linear response in PBEsol gives YIrBi (F-43m) an electron-phonon coupling constant λ of 0.52.

r2SCAN predicts that NiH (P63/mmc) has an electrical resistivity of a square nanowire 8 nm wide at room temperature (r2SCAN) of 12.7 μΩ·cm.

r2SCAN gives Ta2MgBaO6 (Fm-3m) a lowest of the three principal plasma energies of 5.03 eV, a total solar absorptance of a smooth, flat surface of 27 %, a daylight transmittance at a film thickness of 200 nm of 5 %, a reflectance (633 nm) of 89 %, a −ε_1/ε_2 at 633 nm of 7.08 and a ΔR between polarizations at 633 nm of 0 points.

anisotropic Eliashberg theory in PBEsol gives AgCs2GeBr4Cl2 (I4/mmm) a superconducting transition temperature from anisotropic Eliashberg theory of 2.5 K.

r2SCAN predicts that PtLi2H3 (Immm) has a volume per atom of 9.2 Å³ per atom.

r2SCAN predicts that Ga3RhLa (Cmcm) has a volume per atom of 19.4 Å³ per atom.

r2SCAN+rVV10 predicts that Rb2TlInBr6 (Fm-3m) has an effective mass of electrons of 0.31 mₑ.

r2SCAN+rVV10 gives CaHCl (P63/mmc) a volume per atom of 16.8 Å³ per atom. Experiment gives CaHCl (P4/nmm) a volume of 16.96 Å³/atom (diffraction).

r2SCAN gives TiCs2S3 (I4mm) a volume per atom of 33.9 Å³ per atom.

RPBE predicts that InMg3 (Fm-3m) (compare: structure) has a GGA-RPBE atomic volume of 23.76 Å³ per atom and a RPBE formation energy of -0.026 eV atom⁻¹.

r2SCAN gives CoCaAsF (P4/nmm) (remark: the magnetic order is undecided) a magnetic moment of 0.12 μ_B/atom.

r2SCAN predicts that Pt2O3F2 (C2/c) has an E_f of -0.82 eV atom⁻¹.

r2SCAN gives ZrInH (P-6m2) an electron–phonon coupling constant times mean square phonon energy in r2SCAN of 355 meV² and a logarithmic average phonon frequency ω_log in r2SCAN of 15.4 meV.

PBEsol gives Ba2Ge3AsF2 (P4mm) a crystal density of 5.75 g/cm3 and a Fermi-level density of states of 0.25 per eV per atom.

r2SCAN predicts that SrCdO2 (P63mc) has a magnetic moment of 0.00 μ_B/atom.

HSE06 gives MgZrNi2Bi2 (I-42d) a theoretical bandgap energy of 0.32 eV.